DFT results

- monoclinic Al2TaVO8 (aluminum tantalum vanadium oxide) (P2): DFT (PBEsol) (remark: doubtful) hole conductivity effective mass (directional harmonic mean) 1.235 mₑ
- orthorhombic Ga3AlN4 (gallium aluminum nitride) (Cmmm): DFT (PBE) (remark: doubtful) hole conductivity effective mass (directional harmonic mean) 0.704 mₑ
- Cd3Mg3P4 (P-42m): DFT (PBE) (remark: doubtful) hole conductivity effective mass (directional harmonic mean) 0.147 mₑ
- HgGe2Br6 (P-3m1): rSCAN (remark: doubtful) hole conductivity effective mass (directional harmonic mean) 1.508 mₑ
- tetragonal Pb3Sn2Se2Te3 (I4mm): DFT (PBEsol) (remark: doubtful: the gap is so narrow that the bands may be inverted) hole conductivity effective mass (directional harmonic mean) 0.144 mₑ
- GeSb2S2Te2, nanosheet: DFT-LDA hole conductivity effective mass (directional harmonic mean) 1.473 mₑ
- PdAs2 (C2/c): DFT-LDA hole conductivity effective mass (directional harmonic mean) 0.374 mₑ, shear modulus (VRH average) 45.84 GPa, VRH Young's modulus 118.7 GPa, VRH Poisson's ratio 0.295, longitudinal sound speed in the polycrystalline material 4.585 km/s
- monoclinic nickel phosphorus trisulfide (C2/m), (001)-plane biaxial strain: +1%, cell clamped out of plane: DFT (r2SCAN) hole conductivity effective mass (directional harmonic mean) 1.048 mₑ, max. atomic spin moment ms 1.369 μ_B; vs experimental value: unstrained NiPS3 (monoclinic layered honeycomb, C2/m): ordered moment 1.05 μB (for Ni, quoted from earlier experiment)
- monoclinic In5Al3N8 (indium aluminum nitride) (C2/m), +1% (010) biaxial strain: DFT (r2SCAN) hole conductivity effective mass (directional harmonic mean) 0.701 mₑ, E(ε) − E(0) 2.907 meV/atom, mean biaxial stress (tension positive) 4.423 GPa
- In3GaSe3S (P3m1): PBE+D3(BJ) hole conductivity effective mass (directional harmonic mean) 0.149 mₑ, shear modulus (VRH average) 15.88 GPa, VRH Young's modulus 40.13 GPa, elastic stiffness constant C11 70.99 GPa, elastic stiffness constant C12 22.96 GPa
- rutile SnO2 (P42/mnm), -2% uniaxial strain along [100]: PBE+D3 hole conductivity effective mass (directional harmonic mean) 1.906 mₑ
- rhombohedral Ge3SiO8 (R-3), +2.4% (0001) biaxial strain: DFT (PBE) hole conductivity effective mass (directional harmonic mean) 0.607 mₑ
- rhombohedral AlGaO3 (aluminum gallium oxide) (R3c): GLLB-SC hole conductivity effective mass (directional harmonic mean) 1.765 mₑ
- rhombohedral lithium hexafluorophosphate (R-3), +2% (0001) biaxial strain: DFT (PBE) (remark: doubtful) hole conductivity effective mass (directional harmonic mean) 6.513 mₑ
- rhombohedral MgCdSn2O6 (magnesium cadmium tin oxide) (R3): DFT (PBE) hole conductivity effective mass (directional harmonic mean) 2.336 mₑ
- monoclinic MgCd2ZnO4 (magnesium cadmium zinc oxide) (Pm): RPBE hole conductivity effective mass (directional harmonic mean) 0.500 mₑ, shear modulus (VRH average) 27.68 GPa, VRH Young's modulus 76.37 GPa, VRH Poisson's ratio 0.379, longitudinal sound speed in the polycrystalline material 5.177 km/s
- CaSnO3 (R-3): optB88-vdW (remark: doubtful) hole conductivity effective mass (directional harmonic mean) 2.306 mₑ
- monoclinic SnGeSb4Se8 (Cm): DFT (PBE) (remark: doubtful: the gap is so narrow that the bands may be inverted) hole conductivity effective mass (directional harmonic mean) 0.134 mₑ
- orthorhombic Al3As2Sb (Imm2), shear strain of +3.38% between the [100] and [001] directions: DFT (PBE) hole conductivity effective mass (directional harmonic mean) 0.205 mₑ, E(ε) − E(0) 4.091 meV/atom, tangential stress 1.524 GPa
- tetragonal magnesium niobate (P42/mnm), (001)-plane biaxial strain: -1.5%, cell clamped out of plane: DFT (PBEsol) hole conductivity effective mass (directional harmonic mean) 1.811 mₑ, E(ε) − E(0) 7.040 meV/atom, mean biaxial stress (tension positive) -6.316 GPa
- trigonal MgCdHgTe3 (magnesium cadmium mercury telluride) (P3m1): DFT (PBEsol) (remark: doubtful: the gap is so narrow that the bands may be inverted) hole conductivity effective mass (directional harmonic mean) 0.086 mₑ
- alpha-quartz silica, at 1.5 GPa: DFT (PBEsol) (remark: doubtful) hole conductivity effective mass (directional harmonic mean) 3.135 mₑ
- monoclinic Al4PAs3 (Pm): DFT (PBEsol) hole conductivity effective mass (directional harmonic mean) 0.312 mₑ, shear modulus (VRH average) 39.41 GPa, VRH Young's modulus 100.8 GPa, VRH Poisson's ratio 0.278, empirical-model Hv 5.951 GPa
- rhombohedral Li2SbNbO6 (R-3): DFT (PBEsol) hole conductivity effective mass (directional harmonic mean) 2.041 mₑ
- orthorhombic GeSi15 (Amm2), +0.5% (010) biaxial strain: optB88-vdW hole conductivity effective mass (directional harmonic mean) 0.226 mₑ
- monoclinic SnGeSiS6 (Cc), (001)-plane biaxial strain: -3%, cell clamped out of plane: DFT (PBE) (remark: doubtful) hole conductivity effective mass (directional harmonic mean) 1.119 mₑ
- orthorhombic titanium orthosilicate (Cmmm), (001)-plane biaxial strain: +1%, cell clamped out of plane: DFT-LDA hole conductivity effective mass (directional harmonic mean) 1.794 mₑ, E(ε) − E(0) 3.213 meV/atom, mean biaxial stress (tension positive) 5.625 GPa
- gallium selenide, nanosheet: r2SCAN+SOC hole conductivity effective mass (directional harmonic mean) 3.233 mₑ
- rhombohedral aluminum fluoride: RPBE (remark: doubtful) hole conductivity effective mass (directional harmonic mean) 2.916 mₑ
- AuCo4GaS8 (F-43m): DFT (PBE) hole conductivity effective mass (directional harmonic mean) 2.563 mₑ, shear modulus (VRH average) 49.93 GPa, VRH Young's modulus 129.9 GPa, elastic stiffness constant C11 164.5 GPa, elastic stiffness constant C12 81.03 GPa
- trigonal LiNiO6Cl (P312), -1% (11-20) biaxial strain: DFT (PBE) (remark: doubtful) hole conductivity effective mass (directional harmonic mean) 4.243 mₑ
- orthorhombic Ga3P2N (Cmc21), under uniaxial strain of +2.4% in the [001] direction, other dimensions fixed: vdW-DF-cx hole conductivity effective mass (directional harmonic mean) 0.268 mₑ, E(ε) − E(0) 6.457 meV/atom, uniaxial normal stress (compression negative) 4.904 GPa